Simulation summary

When monoclinic K2 S1 Sb1 Sc1 Te3 [Pm] ([001] axis strained uniaxially by +1.2%) is calculated with HSEsol, the calculated band gap is 1.89 eV.

We ran GGA-PBEsol on Pt3O8 [R-3] and found that its density of states within about 0.4 eV of the Fermi level is 0.633 states/eV per atom.

We ran HSE on cubic Mn1 Ni3 S4 [P4̄3m] (remark: without LO-TO splitting) and found that its top optical phonon is 450 cm⁻¹.

We ran PET-OMAD-S (machine-learned potential) on tetragonal Au2 Ni1 Zn1 [P4/mmm] and found that its bulk modulus is 159 GPa.

We ran GGA-PBEsol on tetragonal As1 Dy1 O1 Ru1 [P4/nmm] and found that its volume is 15.9 Å³ per atom. Measurements on it find a volume of 16.20 Å³/atom (295 K, diffraction).

We ran vdW-DF-C09 on cubic monocalcium gallate (CaGa₂O₄) [Fd3̄m] and found that its mean electron mass is 0.30 electron masses.

We ran HSE on Ag2GeSn [P4/mmm] (remark: doubtful) and found that its mean Fermi velocity is 11.46 10⁵ m/s.

We ran SCAN+rVV10 on trigonal In1 Rb2 S4 Sc1 [P3̄m1] and found that its volume is 24.4 Å³ per atom.

When cubic Al3 Ru4 Sn1 [Im3̄m] is calculated with GGA-PBEsol, the density of states within about 0.4 eV of the Fermi level is 0.684 states/eV per atom, the shear modulus (Hill average) is 112.3 GPa, the Young's modulus (Hill average) is 287.7 GPa, the highest zone-centre vibration of the computed cell is 326.9 cm⁻¹, the energy of mixing from RuAl and RuSn in the Pm-3m structure is 6.511 meV/atom and the Poisson's ratio (Hill average) is 0.281.

We ran HSE on CuIn2PSe2 [I-4m2] (at 2 GPa) and found that its volume is 24.4 Å³ per atom.

We ran r²SCAN on CaCoCu2 [R3m] and found that its energy of formation is 0.11 eV per atom.

We ran vdW-DF3-opt1 on orthorhombic C2 Ni1 Y1 [Amm2] and found that its volume is 11.9 Å³ per atom.

We ran r²SCAN on HgCd2S2Se [Imm2] and found that its hole mass (harmonic mean over directions) is 0.215 m_e, its shear modulus (Hill average) is 15.42 GPa, its Young's modulus (Hill average) is 42.45 GPa, its Poisson's ratio (Hill average) is 0.376 and its longitudinal speed of sound in a polycrystal is 3.635 km/s.

When tetragonal Ga4 Sb2 Sn1 Te1 [I4̄2m] (pressure: 4 GPa) is calculated with HSE, the calculated band gap is 1.08 eV.

When tetragonal Cr1 N1 Ni2 Pt1 [P4/mmm] is calculated with r2SCAN+rVV10, the net moment is 0.77 μB per atom.

We ran r2SCAN+SOC on α-diplatinum silicide ([001] axis strained uniaxially by +2%) and found that its volume is 15.5 Å³ per atom. When unstrained Pt2Si (I4/mmm) is measured, the volume is 15.49 Å³/atom (diffraction).

We ran TPSS on In2GaSb3 [P3m1] and found that its calculated band gap is 0.00 eV.

We ran GGA-PBEsol on orthorhombic La1 Ni2 Ti1 [Amm2] and found that its calculated band gap is 0.00 eV.

When tetragonal Al1 Au2 Ca1 Mg1 [I4̄m2] is calculated with GGA-PBEsol, the density of states within about 0.2 eV of the Fermi level is 0.487 states/eV per atom, the shear modulus (Hill average) is 17.43 GPa, the Young's modulus (Hill average) is 48.47 GPa, the elastic constant C11 is 77.76 GPa, the elastic constant C12 is 65.98 GPa and the elastic constant C13 is 68.75 GPa.

We ran r2SCAN+SOC on V3Mo3Al2C4 [P-3m1] and found that its energy of formation is -0.35 eV per atom.

We ran GGA-PBEsol on monoclinic Hg1 Mg2 Se1 Te3 Zn1 [Pm] and found that its mean electron mass is 0.10 electron masses.

We ran HSE on tetragonal Al2 Cu1 Ni1 [P4/mmm] and found that its elastic Debye temperature is 495.5 K.

When orthorhombic Cd6 S5 Se1 [C222] is calculated with Stillinger-Weber (force field), the volume is 25.3 Å³ per atom.

We ran HSE on tetragonal Au1 Ca1 Sb1 Sr1 [I4̄m2] and found that its volume is 28.7 Å³ per atom.

We ran M08-HX on VRuP [F-43m] (on the lattice of VRuAs) and found that its calculated smallest direct gap is 4.210 eV.

We ran PET-OMAD-S (machine-learned potential) on cubic Ag5 Ca1 [F4̄3m] and found that its energy of formation is -0.16 eV per atom.

We ran r²SCAN on rhombohedral As1 Cu1 Ge1 Se1 [R3m] and found that its volume is 21.7 Å³ per atom.

We ran r2SCAN+D3(BJ) on trigonal Al2 C1 [P3̄m1] and found that its density of states within about 0.2 eV of the Fermi level is 0.137 states/eV per atom.

When SC16 GaAs [Pa-3] (+1.5% biaxial strain in the (111) plane) is calculated with CHGNet 0.3.0+D3(BJ) (machine-learned potential), the volume is 20.8 Å³ per atom. When unstrained GaAs (F-43m) is measured, the volume is 22.59 Å³/atom (diffraction).

We ran HSE on orthorhombic H2 N1 Na1 [Pmmn] and found that its calculated smallest direct gap is 3.519 eV.

When cubic ordered Al₀.₅Ga₀.₅Co [Fm3̄m] is calculated with PBEsol+DMFT, the largest lasting moment of a d shell in the paramagnet is 0.171 μB, the largest instantaneous moment of a d shell is 1.343 μB and the mass enhancement of the quasiparticles is 1.442.

We ran r²SCAN on tetragonal Al1 Cu1 V2 [I4/mmm] and found that its calculated band gap is 0.00 eV.